* GeSi5C2 (space group Pmm2), +1% biaxial strain in the (001) plane, other dimensions held: PBE mean nearest-neighbor separation 2.125 Å, shortest bond length from Si to its first coordination sphere 2.007 Å, longest Si–X distance (X = first-shell neighbor) 2.328 Å
* Ce2SrPbO6 (space group R3), -1% biaxial strain in the (11-20) plane: PBEsol a-axis length 6.065 Å, unit cell dimension c 14.87 Å, ρ 6.990 g cm⁻³, mean nearest-neighbor separation 2.278 Å, shortest bond length from Ce to its first coordination sphere 2.200 Å, longest Ce–X distance (X = first-shell neighbor) 2.285 Å
* Pb3SnSe4 (space group #123): PBEsol heat of formation -0.51 eV per atom
* Ti2CGe MAX phase, uniaxial strain ε = +2% along [0001]: r2SCAN average lateral strain -0.507 %
* Al2PBr (space group #160): PBEsol+D3 reciprocal of the direction-averaged inverse hole effective mass 0.354 m_e
* HfSi4C5 (space group #156): GFN1-xTB (tight binding) calculated E_g 1.14 eV
* bismuth sulfobromide (BiSBr), 2D sheet, +1.5% in-plane biaxial strain: r2SCAN lowest zone-centre optic mode frequency (negative when imaginary) -74.54 cm⁻¹
* platinum diselenide (PtSe2), 2D sheet, uniaxial strain of +1% in the sheet plane, transverse to the shortest primitive vector, no Poisson relaxation: HSEsol calculated minimum vertical band gap 2.129 eV
* Ta2SiGe (space group Pmm2), +1.5% uniaxial strain along [010], other dimensions held: r2SCAN lowest zone-centre optic mode frequency (negative when imaginary) 125.8 cm⁻¹
* La2Pd4Ga3Al3 (space group P6/mmm), +1% biaxial strain in the (10-10) plane: PET-OMat-S (machine-learned potential) average volume per atom 19.0 Å³/atom
* Cd2SSe (space group #38): r2SCAN+rVV10 average volume per atom 23.3 Å³/atom
* RuRhNiAl (space group #216): PBEsol heat of formation -0.31 eV per atom
* SnSSe, 2D sheet, fixed WSSe cell: PBEsol lowest zone-centre optic mode frequency (negative when imaginary) 73.47 cm⁻¹
* MoReS2Se2, 2D sheet: PBE a-axis length 3.194 Å, cell length b 5.650 Å, mean nearest-neighbor separation 2.438 Å, vertical distance between the top and bottom atoms 3.473 Å, shortest bond length from Mo to its first coordination sphere 2.406 Å, longest Mo–X distance (X = first-shell neighbor) 2.599 Å
* SbBP2 (space group #164): PBE+D2 electronic DOS in a window of about ±0.2 eV centered on the Fermi energy 0.279 states/eV per atom
* IrNi2Si6 (space group P-3m1): SevenNet-0 (machine-learned potential) (remark: without LO-TO splitting) highest Γ-point phonon frequency 353 cm⁻¹
* neodymium oxyselenide (Nd2O2Se) (space group #164), biaxial ε_∥ = +1%, (0001) plane: PBEsol magnetization M 1.20 μB per atom
* Mo2Fe (space group #69): vdW-DF-C09 electronic DOS in a window of about ±0.2 eV centered on the Fermi energy 0.696 states/eV per atom, average v_F 5.236 10⁵ m/s, spin polarization near E_F 3.55 %, highest spin moment of any atom 2.198 Bohr magnetons
* GaAlSb2 (space group P-4m2): RPBE Voigt–Reuss–Hill shear modulus 28.60 GPa, E_Hill 70.45 GPa, C11 86.50 GPa, C12 14.92 GPa, C13 29.98 GPa
* Sc3InN4 (space group #123), uniaxial strain ε = -2% along [100]: PET-MAD-S 1.6 (machine-learned potential) energy difference ΔE with respect to the unstrained lattice 5.444 meV per atom, σ_uniaxial (tensile > 0) -7.610 GPa
* Lu4As3P (space group #221): PBE calculated E_g 0.00 eV
* AlB2-type hafnium diboride (space group #191): vdW-DF-cx average volume per atom 9.8 Å³/atom; vs measured: volume 9.90 Å³/atom (diffraction)
* γ-molybdenum monocarbide: RPBE electronic DOS in a window of about ±0.2 eV centered on the Fermi energy 0.220 states/eV per atom, average v_F 5.448 10⁵ m/s
* Ca4PBiO (space group I4mm), +1% biaxial strain in the (100) plane: PET-MAD-S 1.6 (machine-learned potential) energy difference ΔE with respect to the unstrained lattice 1.577 meV per atom, average in-plane stress (tensile positive) 1.022 GPa